orthorhombic Ba2SrTi3O9 [Amm2] ((001) biaxial strain, ε = -2.4%) was studied in DFT-PBEsol, where its length of lattice vector a equals 3.841 Å, its cell length b equals 5.484 Å, its lattice parameter c equals 17.15 Å, its density ρ equals 5.976 g cm⁻³, its mean nearest-neighbour (NN) spacing equals 2.051 Å and its shortest center-to-vertex distance in the Sr coordination polyhedron equals 2.663 Å. trigonal Zr2N2S [P-3m1] ((11-20) biaxial strain, ε = +1.2%) was studied in DFT-PBEsol, where its mean atomic volume equals 14.5 Å3/atom. As measured, unstrained Zr2N2S (P-3m1) has a volume of 14.43 Å³/atom (diffraction). monoclinic In2GaAl2Sb5 [Cm] was studied in DFT-PBE (remark: doubtful: the gap is so narrow that the bands may be crossed or inverted), where its computed minimum direct band gap equals 0.112 eV. Within PET-MAD-S 1.6+D3(BJ) (machine-learned potential), In2PAs [P-4m2] is found to have a lowest zone-center optical phonon frequency (negative if imaginary) of 59.67 cm⁻¹. Within PET-MAD-S 1.6 (machine-learned potential), tetragonal Na2Ni2CS [P4mm] ((001) biaxial strain, ε = +2%) (remark: doubtful: it relaxed to a cell whose proportions differ from the given one's by over 8%) is found to have a mean atomic volume of 18.3 Å3/atom. Within DFT-PBE, β-Ge3N4 [P63/m] (started as P63) (remark: without LO-TO splitting) is found to have a highest Γ-point phonon frequency of 866 cm⁻¹. Experimentally, Ge3N4 (Fd-3m) has a highest zone-centre phonon of 856 cm⁻¹ (powder, Raman spectroscopy). orthorhombic VMoSi4 [F222] was studied in MACE-MPA-0 (machine-learned potential), where its lowest zone-center optical phonon frequency (negative if imaginary) equals 174.3 cm⁻¹. rhombohedral Zn2CuGeO4 [R3m] was studied in DFT-PBE, where its density ρ equals 5.412 g cm⁻³, its mean nearest-neighbour (NN) spacing equals 1.981 Å, its length of lattice vector a equals 3.398 Å, its lattice parameter c equals 30.47 Å and its average distance from the Zn site to its first coordination shell equals 2.356 Å. Al3AsSb2 [Imm2] was studied in DFT-PBE (remark: doubtful), where its average high-frequency dielectric constant equals 11.53. Within PET-OMat-S (machine-learned potential), Sc3InN4 [Cmmm] (+2.4% biaxial strain in the (001) plane) is found to have an E_strain of 16.63 meV atom⁻¹ and an average in-plane stress (tensile positive) of 9.149 GPa. Within DFT-PBEsol, MgCu4Sn [F-43m] (remark: doubtful) is found to have an electronic density of states near the Fermi level (within about 0.2 eV) of 0.147 states/eV per atom. Within SevenNet-0 (machine-learned potential), monoclinic Mg3CdZn2O6 [Pm] is found to have a shear modulus (VRH average) of 38.55 GPa, a polycrystalline Young's modulus (Hill) of 103.8 GPa, a ν (Hill average) of 0.347, an aggregate compressional wave velocity V_P of 6.140 km s⁻¹, a polycrystalline transverse sound velocity of 2.972 km s⁻¹ and a Debye temperature derived from elastic moduli of 422.2 K. SiGe9 [Imm2] (-1% biaxial strain in the (100) plane) was studied in SevenNet-l3i5 (machine-learned potential), where its mean atomic volume equals 23.1 Å3/atom. triclinic Nb4As3P [P1] (ordering with P1 symmetry, 44% of pairs unlike) was studied in DFT-PBEsol, where its energy relative to the Cm ordering equals 2.375 meV atom⁻¹. triclinic Al7As3PSb3 [P1] was studied in DFT-PBEsol, where its computed E_g equals 1.23 eV. Within DFT (LDA), CoNiSi2 [P4/mmm] (-3.6% biaxial strain in the (100) plane) is found to have a mean atomic volume of 10.4 Å3/atom. Within hybrid DFT (HSE06), LaPbAlTiO6 [P42/mmc] (-3% biaxial strain in the (001) plane, other dimensions held) is found to have a computed minimum direct band gap of 3.452 eV. Within MACE-MPA-0 (machine-learned potential), tetragonal SrPbSn2O6 [I-42m] (+1% uniaxial deformation along [001]) is found to have a mean atomic volume of 13.9 Å3/atom. Within DFT-PBEsol, trigonal Cd6S5Te [P3m1] is found to have a length of lattice vector a of 4.194 Å, a lattice parameter c of 20.65 Å, a density ρ of 5.079 g cm⁻³, a mean nearest-neighbour (NN) spacing of 2.545 Å, a shortest center-to-vertex distance in the Cd coordination polyhedron of 2.499 Å and a longest Cd–neighbour distance in the first coordination sphere of 2.813 Å. Within DFT-PBEsol, monoclinic InGaAl2P4 [Cm] is found to have a mean atomic volume of 21.5 Å3/atom. Within MACE-MPA-0 (machine-learned potential), orthorhombic ScTi3O4 [Cmmm] is found to have a lowest zone-center optical phonon frequency (negative if imaginary) of -171.4 cm⁻¹. Within DFT (r2SCAN), tetragonal MoRe2O9 [P4/mmm] ((100) biaxial strain, ε = +2%) (remark: doubtful) is found to have an electronic density of states near the Fermi level (within about 0.4 eV) of 0.177 states/eV per atom. rhombohedral Hg4ZnSe5 [R3m] ((0001) biaxial strain, ε = -0.5%) was studied in DFT-PBEsol, where its E_strain equals 0.401 meV atom⁻¹ and its average in-plane stress (tensile positive) equals -0.422 GPa. Within DFT (r2SCAN), tetragonal SrMnBi2 [I-4m2] (+2.25% uniaxial deformation along [110]) is found to have a maximum atom-resolved spin moment of 4.101 Bohr magnetons. When unstrained SrMnBi2 (I4/mmm) is measured, the ordered moment is 3.75 μB (single crystal, for Mn, 10 K, single-crystal neutron diffraction).